Calculated properties

Q: What does r2SCAN meta-GGA give for BaMn2Ge2 in I4/mmm?
A: The incompressibility is 57 GPa.

Q: What does r2SCAN+rVV10 give for ordered CdTe0.8S0.2 in #44?
A: The incompressibility is 45 GPa.

Q: What does r2SCAN meta-GGA give for KCdGeAs2 in P-1?
A: The incompressibility is 26 GPa.

Q: What does r2SCAN+rVV10 give for C in Fd-3m?
A: The incompressibility is 454 GPa.
In the lab, it shows a bulk modulus of 433 GPa (diamond).

Task: estimate the r2SCAN+rVV10 result for HgAg2SiTe3Se in #1.
Answer: incompressibility 34 GPa

Q: What does r2SCAN meta-GGA give for InPd2Ca2 in #15?
A: The incompressibility is 64 GPa.

Task: estimate the r2SCAN meta-GGA result for BiZr5 in #155.
Answer: incompressibility 98 GPa

Task: estimate the r2SCAN+rVV10 result for NaSi2N3 in #36.
Answer: incompressibility 202 GPa

Q: What does r2SCAN meta-GGA give for IrGa2Si2 in C2/m?
A: The incompressibility is 137 GPa.

Q: What does r2SCAN meta-GGA give for LuYO4 in #8?
A: The incompressibility is 165 GPa.

Q: What does r2SCAN meta-GGA give for grossite Al4CaO7?
A: The incompressibility is 123 GPa.
When it is measured, the bulk modulus is 123 GPa (single crystal, high-pressure synchrotron single-crystal X-ray diffraction).

Task: estimate the r2SCAN meta-GGA result for Ni6MnAs in #123.
Answer: incompressibility 191 GPa